When Al3P2As (P3m1) ([1-100]–[11-20] shear strain: +4.5%) is calculated with GFN1-xTB (tight binding), the energy difference ΔE with respect to the unstrained lattice is 5.186 meV per atom and the shear stress τ is 1.718 GPa.

When InAu2N (P4/mmm) is calculated with DFT-PBEsol, the ρ_calc is 9.764 g/cm3, the mean NN distance is 2.201 Å, the cell length a is 4.142 Å, the lattice parameter c is 5.181 Å and the mean distance d_avg of the 2 nearest atoms from the In site is 2.591 Å.

When CoAg (P-6m2) (ferromagnetically ordered) is calculated with SCAN, the magnetic moment per atom is 0.92 Bohr magnetons per atom.

When K2SbNbO6 (Pmm2) (-3% biaxial strain in the (100) plane, other dimensions held) is calculated with DFT-PBEsol, the electron band mass is 0.27 m_e.

When L12 PdNi3 is calculated with DFT-PBEsol, the cell volume per atom is 11.5 A^3/atom.

We ran DFT-PBE on ordered In0.5Ga0.5P0.5As0.5 (Pmm2) and found that its E_f is -0.28 eV atom⁻¹.

We ran GFN1-xTB (tight binding) on PbGe9 (Imm2) and found that its cell volume per atom is 25.7 A^3/atom.

When ordered Ba0.5Sr0.5ZrO3 (Amm2) is calculated with PW91, the calculated smallest direct gap is 3.521 eV.

When VSnS4 (P2/m) (-1.5% equibiaxial strain in (100)) is calculated with PBE+D3(BJ), the cell length a is 5.499 Å, the unit-cell edge length b is 3.395 Å, the lattice parameter c is 6.173 Å, the ρ_calc is 4.293 g/cm3, the mean NN distance is 2.403 Å and the shortest V–neighbor distance in the first coordination shell is 2.368 Å.

We ran DFT (LDA) on ordered Cd0.5Zn2.5Sb2 (P-42m) and found that its cell volume per atom is 24.7 A^3/atom.

When PrN (Fm-3m) is calculated with HSEsol, the maximum spin magnetic moment on a single atom is 1.746 μB.

When MnPTe3 (C2) is calculated with rev-vdW-DF2, the maximum spin magnetic moment on a single atom is 2.485 μB.

We ran DFT-r2SCAN on YNbO4 (Cmmm) and found that its cell volume per atom is 13.3 A^3/atom. In the lab, YNbO4 (C2/c) shows a volume of 12.36 Å³/atom (diffraction).

When ordered AlP0.25Sb0.25As0.5 (I-4) (+2.4% equibiaxial strain in (001)) is calculated with DFT-PBEsol, the strain along the (001) plane normal is -2.541 %.

When ordered Cs0.5Rb0.5GeCl3 (P4/mmm) is calculated with PET-OMat-S (machine-learned potential) (remark: without LO-TO splitting), the highest phonon wavenumber at q = 0 (without LO–TO splitting) is 220 cm-1.

When Pb3TiZr2O9 (Cmmm) is calculated with DFT (LDA), the cell volume per atom is 13.2 A^3/atom.

We ran PET-OMat-S (machine-learned potential) on CuPt-ordered InGaSb2 (R3m) (-2.25% biaxial strain in the (0001) plane) and found that its cell volume per atom is 32.2 A^3/atom.

We ran LDA+U on CdSnO2 (P4mm) and found that its calculated band-gap energy is 0.45 eV.

We ran DFT (LDA) on Al3PAsSb (P3m1) and found that its hole eff. mass (directional harmonic avg.) is 0.252 m_e, its Voigt–Reuss–Hill shear modulus is 40.04 GPa, its Young's modulus (Voigt–Reuss–Hill average) is 100.9 GPa, its elastic stiffness c11 is 130.2 GPa and its elastic stiffness c12 is 42.71 GPa.

We ran WC on NaLuTi2O6 (Amm2) and found that its electron band mass is 1.45 m_e.

We ran vdW-DF-C09 on AgCuIn4 (I422) (uniaxial [001] strain of +3%, laterally clamped) (remark: doubtful) and found that its energy difference ΔE with respect to the unstrained lattice is 4.796 meV per atom.

We ran DFT (LDA) on ThCr2Si2-type BaRh2As2 (I4/mmm) and found that its calculated band-gap energy is 0.00 eV.

We ran AM05 on cassiterite (SnO2) and found that its calculated smallest direct gap is 0.314 eV. In the lab, it shows a band gap of 3.8 eV (rutile, powder, UV-vis-NIR diffuse reflectance).

We ran DFT-PBEsol on a free-standing 2D crystal of SnSSe (biaxial strain ε∥ = -1%) (remark: doubtful) and found that its electron affinity (EA) is 5.34 eV.

When cubic SrHfO3 (Pm-3m) is calculated with MACE-MPA-0 (machine-learned potential), the cell volume per atom is 14.2 A^3/atom.

When ordered Sn0.2Ge0.1Si0.7 (Imm2) is calculated with PET-MAD-S 1.6 (machine-learned potential), the cell volume per atom is 23.0 A^3/atom.

We ran r2SCAN+D3(BJ) on Au2CuInSn4 (P2/m) (+2.25% uniaxial strain along [100]) and found that its density of states within about 0.2 eV of the Fermi energy is 0.408 states/eV per atom.

When IrCo (P63/mmc) is calculated with DFT-PBE (remark: not the ground state), the cell volume per atom is 12.9 A^3/atom.

We ran DFT-PBEsol on Co2Pd2Mn (R3m) (-1.2% equibiaxial strain in (0001)) and found that its cell length a is 2.636 Å, its lattice parameter c is 31.43 Å, its ρ_calc is 10.15 g/cm3, its mean NN distance is 2.510 Å, its shortest Co–neighbor distance in the first coordination shell is 2.406 Å and its maximum first-shell Co–neighbour separation r_max is 2.636 Å.

When NiCu3As2 (P-4m2) is calculated with MACE-MPA-0 (machine-learned potential) (remark: without LO-TO splitting), the highest phonon wavenumber at q = 0 (without LO–TO splitting) is 201 cm-1.

We ran PET-MAD-S 1.6 (machine-learned potential) on Pb2MgSe2Te (P-3m1) and found that its minimum optical phonon frequency ω_min at the Γ point (imaginary modes negative) is 46.37 cm-1.

When hcp Ir (P6_3/mmc) is calculated with GFN1-xTB (tight binding), the bulk modulus K is 208 GPa. In the lab, Ir (Fm-3m) shows a bulk modulus of 355 GPa.